DFT results

crystal, symmetry, system, lab value, method, remark, calculated band gap [eV]
hexagonal GaN, -, (0001) in-plane biaxial strain of +2%, "unstrained GaN (wurtzite, P63mc): band gap 3.4 eV (at Γ)", GW (G₀W₀@PBE), -, 2.48
Pt3Rh, Cmmm, -, -, revPBE, -, 0.00
ordered Hf0.5Zr0.5O2, "Pmn21, orthorhombic", under 20 GPa pressure, -, DFT-r2SCAN, -, 4.58
NiPd, "P-6m2, hexagonal", (10-10) in-plane biaxial strain of -0.75%, -, SCAN, -, 0.00
MoO2, Fd-3m, on the lattice of MnO2, -, DFT-HSE06, -, 0.00
MgF2, "P3121, trigonal", -, MgF2 (P42/mnm): band gap 12.4 eV (reflectance), r²SCAN0, -, 9.79
rutile HfO2, -, -, HfO2 (phase not stated): band gap 5.68 eV (approximate value), PBE0@PBE, -, 6.50
ordered Ge0.4Si0.6, "Imm2, orthorhombic", -, -, DFT-HSE06, -, 0.96
4H-SiC, P63mc, +2.4% biaxial strain in the (0001) plane, "unstrained SiC (4H, P63mc): band gap 3.25 eV (298 K)", DFT-PBEsol, -, 1.95
HfSnSi2O8, "Pm, monoclinic", ordered Pm structure with 22% unlike-atom pairs, -, DFT-HSE06, doubtful: a label or description may not fit the structure that was computed, 4.12
MgPbS2, "P3m1, trigonal", -, -, DFT-HSE06, -, 1.81
LaB6, "Pm-3m, cubic", sheared by +4.5% between the [110] and [001] axes, -, DFT-r2SCAN, -, 0.00
ordered ZnCl1.5Br0.5, "P3m1, trigonal", -, -, GLLB-SC, -, 5.23
Sn2TiS3Se3, -, "ultrathin sheet, uniaxially strained by +0.5% along a shortest lattice vector", -, DFT-HSE06, -, 0.86
PbSi5N8, "R-3m, rhombohedral", (0001) in-plane biaxial strain of +1.5%, -, HSE06@PBE, -, 2.07
Se, P3121, "+1.5% uniaxial strain along [0001], other dimensions held", "unstrained Se (hexagonal, P3121): band gap 1.74 eV (300 K)", HSE06@PBE, "doubtful: the k-points may have missed a band edge, or a crossing of bands", 0.90